First-principles data

Task: estimate the r2SCANh result for NaAg7Ga8Se8S8 (P1, No. 1).
Answer: computed band gap 1.98 eV

Q: What does r2SCAN+U give for LuCrO4 (I4_1/amd, No. 141)?
A: The energy of formation is -2.75 eV per atom.

Task: estimate the r2SCAN+rVV10 result for silicon monoselenide (Cmc2_1, No. 36).
Answer: energy of formation -0.33 eV per atom

Task: estimate the r²SCAN result for a (20-21)-oriented Ni3GaGe2 surface (P6/mmm, No. 191) (no spin).
Answer: work function 4.84 eV

Q: What does an estimate of Ce³⁺'s light (r2SCAN+U ΔSCF and a learned potential's force constants) give for NaGdI4 (P2/c, No. 13)?
A: The estimated Stokes shift of Ce³⁺ is 0.12 eV and the estimated width of each of Ce³⁺'s two emission bands at 300 K is 134 meV.

Q: What does r²SCAN give for SrGaAlSe4 (P4/nbm, No. 125)?
A: The bulk modulus is 33 GPa.

Task: estimate the r²SCAN result for CsGd2Ag3Te5 (Cmcm).
Answer: bulk modulus 35 GPa

Q: What does optB86b-vdW give for TlAl16Sb15O48 (R3, No. 146)?
A: The net moment is 0.00 μB per atom.

Q: What does RPBE give for chalcopyrite magnesium silicon arsenide?
A: The adsorption energy of C by RPBE is 3.04 eV.

Q: What does r²SCAN give for Ta2MoIr (Fm-3m)?
A: The shear modulus is 122 GPa and the Young's modulus is 319 GPa.

Task: estimate the r²SCAN result for Li2Ag2Ge (R-3m, No. 166).
Answer: volume 15.8 Å³ per atom

Q: What does HSE give for Ag2MgSiTe4 (I-42m)?
A: The computed least direct gap is 1.43 eV.

Task: estimate the r²SCAN result for YHf2N3 (P-3m1, No. 164).
Answer: volume 12.4 Å³ per atom

Task: estimate the r²SCAN result for NbMo (Cmmm, No. 65).
Answer: shear modulus 72 GPa and Young's modulus 194 GPa

Experimentally, CuCrO2 (R-3m) has a volume of 10.91 Å³/atom (diffraction).
Q: What does r2SCAN+U, at 300 K with vibrations give for CuCrO2 (R-3m)?
A: The volume at 300 K with vibrations by r2SCAN+U is 11.03 Å³ per atom.

Task: estimate the r2SCAN+rVV10, without spin-orbit coupling, averaged at 300 K, over all directions result for BaInAlSe4 (P4/nbm, No. 125).
Answer: mean hole mass 1.10 mₑ

Task: estimate the r2SCAN+rVV10 result for KZn(CO3)F (P-6c2).
Answer: bulk modulus 66 GPa

Task: estimate the r2SCAN0 result for Bi11GaF36 (C2, No. 5) (no spin).
Answer: computed band gap 7.38 eV

Task: estimate the r2SCAN+rVV10 result for MgAl10O16 (R3m, No. 160).
Answer: volume 9.2 Å³ per atom

Q: What does r²SCAN give for sulvanite-type Cu3TaSe4 (P-43m)?
A: The electronic permittivity by r2SCAN is 6.80.

Task: estimate the r²SCAN result for the (105) surface of Mg5Au4Ge (P4/mmm).
Answer: surface energy 0.83 J/m²

In experiments on K2Sn2O3 (R-3m), the volume is 21.28 Å³/atom (diffraction).
Q: What does r²SCAN give for rhombohedral K2Sn2O3?
A: The volume is 21.3 Å³ per atom.

Q: What does r2SCAN+rVV10 give for LiMnI4 (P21/c)?
A: The density is 4.87 g/cm³, the energy above competing phases is 44 meV/atom and the cohesive energy is 2.63 eV/atom.

Task: estimate the r²SCAN result for a (11-1)-oriented PbMg8Hg3S12 surface (P1, No. 1).
Answer: surface energy 0.48 J/m²